Calculated properties

Q: What does BEEF-vdW give for BeLi$_{4}$N$_{2}$ (space group R-3m, #166) (compare: mixture)?
A: The formation energy calculated with the BEEF-vdW functional is -0.601 eV atom⁻¹, the formation energy uncertainty from the BEEF-vdW ensemble is 0.237 eV atom⁻¹, the ensemble error estimate for the energy with respect to the mixture of competing phases is 13 meV atom⁻¹ and the proportion of ensemble members predicting it to be more stable than the competing-phase mixture is 88 %.

Task: estimate the HSE06 result for ThCaF$_{6}$ (space group Fm-3m, #225).
Answer: computed smallest direct gap 9.13 eV, crystallographic density D$_{x}$ 3.53 g/cm3 and energy above the convex hull of competing phases 46 meV atom⁻¹

Q: What does r2SCAN+rVV10 give for GdLiRb$_{2}$Cl$_{6}$ (space group Fm-3m, #225) (remark: the magnetic order is undecided)?
A: The net spin moment is 0.70 μ_B/atom.

Task: estimate the r2SCAN+U result for Mn$_{3}$Co$_{2}$F$_{10}$ (space group C2/m, #12).
Answer: maximum local magnetic moment 4.27 μB, μ_0M_s 0.57 T and energy by which FM order is favored over the best competing order -24 meV per magnetic atom

Q: What does r2SCAN+U+rVV10 give for Tl2TiCl5 (space group P4/mmm)?
A: The net spin moment is 0.00 μ_B/atom.

Q: What does r2SCAN give for ReHf$_{6}$ (space group P6$_{3}$/mmc, #194)?
A: The net spin moment is 0.00 μ_B/atom.

Q: What does r2SCAN+U give for Li3Co2(PO4)(P2O7) (space group P1)?
A: The maximum local magnetic moment is 2.62 μB, the μ_0M_s is 0.00 T and the energy by which FM order is favored over the best competing order is -1 meV per magnetic atom.

Q: What does PET-MAD, anharmonic (SCPH), on a structure that the potential relaxed and DFT didn't give for KB$_{2}$F$_{7}$ (space group P2$_{1}$/c, #14) (temperature: 300)?
A: The static ω$_{min}$ in the supercell (SCPH, ML potential, T = 300 K) is 14 cm^-1, the static frequency of the softest cell-doubling mode at 300 K (SCPH, machine-learned potential) is 14 cm^-1, the anharmonicity measure σ including zero-point motion at 300 K from SCPH with a machine-learned potential is 0.33, the vibrational contribution to the free energy at 300 K by SCPH with a machine-learned force field (MLFF) is 43.9 meV atom⁻¹ and the degree of anharmonicity σ at 300 K from SCPH with a machine-learning interatomic potential, neglecting zero-point vibrations is 0.38.

Q: What does PBEsol give for Ti$_{5}$TlTe$_{3}$ (space group Cm, #8)?
A: The atomic volume is 20.8 Å³/atom.

Task: estimate the r2SCAN result for FeB-type lanthanum monosilicide.
Answer: atomic volume 25.9 Å³/atom
In the lab, LaSi (Pnma) shows a volume of 25.16 Å³/atom (diffraction).

Q: What does DD-r2SCANH with spin-orbit coupling give for SrAuTeF (space group Cmme)?
A: The DD-r2SCANH minimum direct gap minus fundamental gap is 0.36 eV.

Task: estimate the DD-r2SCANH with spin-orbit coupling result for tetragonal STO.
Answer: computed VBM–CBM gap 3.78 eV
As measured, it has a band gap of 3.26 eV (perovskite, single crystal, 3 K, optical absorption).

Q: What does r2SCAN give for Pd$_{2}$BaAs$_{4}$ (space group I4/mmm, #139)?
A: The computed VBM–CBM gap is 0.00 eV.

Q: What does r2SCAN give for CoS (space group P63mc)?
A: The crystallographic density D$_{x}$ is 4.21 g/cm3, the energy above the convex hull of competing phases is 23 meV atom⁻¹ and the crystal binding energy relative to isolated atoms is 4.33 eV atom⁻¹.
Experiment gives CoS (P63/mmc) a density of 5.95 g/cm³ and a cohesive energy of 4.1 eV per atom.

Task: estimate the r2SCAN result for CuNiO$_{5}$P (space group C2/c, #15).
Answer: atomic volume 10.5 Å³/atom

Task: estimate the r2SCAN result for MoWCr$_{2}$O$_{8}$ (space group C2, #5).
Answer: computed smallest direct gap 0.73 eV